First-principles data

Formula & Space group & Case & measured & Theory & Remark & Result \\
\hline
Ba$_{3}$LaO$_{4}$ & I4/mmm, no. 139 & (100) face, t$_{film}$ = 8.0 Å & - & PBEsol & - & computed energy gap 0.00 eV \\
Pt$_{6}$Cu$_{5}$Sb & Immm, no. 71 & - & - & HSE03 & - & computed energy gap 0.00 eV \\
CaPt2GaSi & P4/nmm & (100) surface, 4.1 Å film & - & r2SCAN+D3(BJ)-ATM & doubtful & density of electronic states g(E) within roughly 0.2 eV on either side of the Fermi level 0.493 states/eV per atom \\
MgAg$_{5}$Zn$_{2}$ & I4/mcm, no. 140 & neutral zinc vacancy, calculated in a cell of 32 atoms & - & r²SCAN & - & density of electronic states g(E) within roughly 0.4 eV on either side of the Fermi level 0.268 states/eV per atom \\
In$_{4}$PAsSb$_{2}$ & I-42m, no. 121 & - & - & r²SCAN & - & length of lattice vector a 6.276 Å; lattice parameter c 12.59 Å \\
Hf$_{2}$InN & R3m, no. 160 & (11-20) face, t$_{film}$ = 9.6 Å & - & PBEsol & - & density of electronic states g(E) within roughly 0.2 eV on either side of the Fermi level 0.502 states/eV per atom \\
Ni$_{6}$Zn$_{2}$N & - & slab cut parallel to the (111) plane, ~12 Å thick, indexed on the ordered crystal's axes, outermost Ni replaced by Cu & - & PBEsol & - & density of electronic states g(E) within roughly 0.2 eV on either side of the Fermi level 0.575 states/eV per atom \\
Fr$_{2}$ScAgCl$_{6}$ & Fm-3m, no. 225 & - & - & PBEsol & without LO-TO splitting & highest phonon wavenumber at q = 0 (without LO–TO splitting) 289 cm⁻¹ \\
MoFe$_{2}$Pt$_{3}$ & P4/mmm, no. 123 & - & - & r²SCAN & - & V/N 14.3 Å3/atom \\
FeNiTi2O6 & R3 & - & - & BEEF-vdW & doubtful: the cell isn't fully relaxed & ΔE$_{f}$ -2.18 eV atom⁻¹ \\
SrCaSO & I41md & - & - & LDA & doubtful: it includes the strain energy of another functional's geometry & ΔE$_{f}$ -2.57 eV atom⁻¹ \\
UPdAu$_{4}$ & F-43m, no. 216 & - & - & r²SCAN & - & density of electronic states g(E) within roughly 0.4 eV on either side of the Fermi level 1.656 states/eV per atom \\
CeRu₂P₂ (cerium ruthenium phosphide) & I4/mmm & - & - & r²SCAN & - & V/N 16.0 Å3/atom \\
TaW$_{3}$S$_{7}$Te & P1, no. 1 & neutral sulfur vacancy (site 5 of 7), calculated in a cell of 24 atoms & - & r2SCAN+D3(BJ) & - & mean outward displacement of first-shell atoms from the defect site -0.037 Å; max. displacement of host atoms 0.050 Å \\
Zr3CP & Cmcm & - & - & r²SCAN & - & V/N 16.7 Å3/atom \\
Sr$_{2}$Pt$_{3}$Zn$_{6}$ & - & slab cut parallel to the (10-10) plane, ca. 13 Å thick, in the ordered crystal's own setting & - & r²SCAN & - & work function 3.31 eV \\
Ca2BiF & P21/c & (001) surface, 6.9 Å film & - & r²SCAN & - & surface energy γ 0.44 J/m² \\
MgY$_{2}$Zn$_{4}$ & C2/m, no. 12 & - & - & r²SCAN & - & length of lattice vector a 10.20 Å; unit-cell parameter b 4.469 Å; lattice parameter c 6.403 Å; calculated density 5.524 g/cm^3; average nearest-neighbor distance 2.690 Å; conventional unit-cell parameter β 107.2 degrees \\
Y$_{2}$Au & Pnma, no. 62 & - & - & PBEsol & - & density of electronic states g(E) within roughly 0.4 eV on either side of the Fermi level 0.856 states/eV per atom \\
intermetallic YMn₄Al₈ & I4/mmm & - & a = 8.86, c = 5.12 Å (tetragonal I4/mmm, powder XRD) & r²SCAN & - & length of lattice vector a 8.752 Å; lattice parameter c 4.878 Å \\
chromium monogermanide (CrGe) & P6/mmm, no. 191 & - & - & r²SCAN & - & density of electronic states g(E) within roughly 0.2 eV on either side of the Fermi level 0.724 states/eV per atom \\
In$_{6}$GaAs$_{7}$ & Cm, no. 8 & substitutional phosphorus impurity at the arsenic site (site 3 of 7), 1 of 21 replaced & - & PBEsol & - & substitution energy E$_{sub}$ -0.02 eV \\
Mg$_{2}$Rh$_{5}$GaB$_{2}$ & P4/mbm, no. 127 & substitutional chlorine impurity at the boron site, 1 of 8 replaced & - & mBEEF & - & density of electronic states g(E) within roughly 0.4 eV on either side of the Fermi level 0.276 states/eV per atom \\
CaAu$_{2}$ & Imma, no. 74 & neutral interstitial hydrogen atom, calculated in a cell of 24 atoms & - & HSE06 & - & density of electronic states g(E) within roughly 0.4 eV on either side of the Fermi level 0.275 states/eV per atom \\
CaLaCuGa & F-43m, no. 216 & - & - & r2SCAN+SOC & - & V/N 24.5 Å3/atom \\
NpCuPO & P4/nmm, no. 129 & substitutional lutetium impurity at the neptunium site, 1 of 8 replaced & - & PET-OMat-S (machine-learned potential) & - & substitution energy E$_{sub}$ -1.11 eV \\
V$_{2}$Ru & I4/mmm, no. 139 & neutral interstitial boron atom, calculated in a cell of 27 atoms & - & r²SCAN & - & max. displacement of host atoms 0.411 Å \\
WInO$_{4}$ & Cmmm, no. 65 & - & - & PBEsol & - & density of electronic states g(E) within roughly 0.2 eV on either side of the Fermi level 0.217 states/eV per atom; Voigt–Reuss–Hill shear modulus 80.22 GPa; Hill Young's modulus E$_{H}$ 212.2 GPa; Poisson's ratio (Voigt–Reuss–Hill average) 0.323; aggregate compressional wave velocity V$_{P}$ 6.063 km s⁻¹; transverse acoustic velocity v$_{T}$ in polycrystalline form 3.101 km s⁻¹ \\
Cd$_{2}$ZnSe$_{3}$ & Cmc2$_{1}$, no. 36 & (110) face, t$_{film}$ = 8.2 Å & - & HSE06 & - & ionization potential 6.42 eV \\
Te$_{2}$Se & P6$_{3}$mc, no. 186 & - & - & r2SCAN+D3(BJ) & - & CBM effective mass 0.12 m0 \\
La$_{2}$ScTaO$_{7}$ & Imma, no. 74 & substitutional tin impurity at the scandium site, 1 of 4 replaced & - & r2SCAN+rVV10 & - & M$_{tot}$ per cell 1 μ_B; maximum site-projected spin moment 0.110 μ_B \\
2H-TaS2 & P63/mmc & - & - & r2SCAN+rVV10 & - & density of electronic states g(E) within roughly 0.4 eV on either side of the Fermi level 0.610 states/eV per atom \\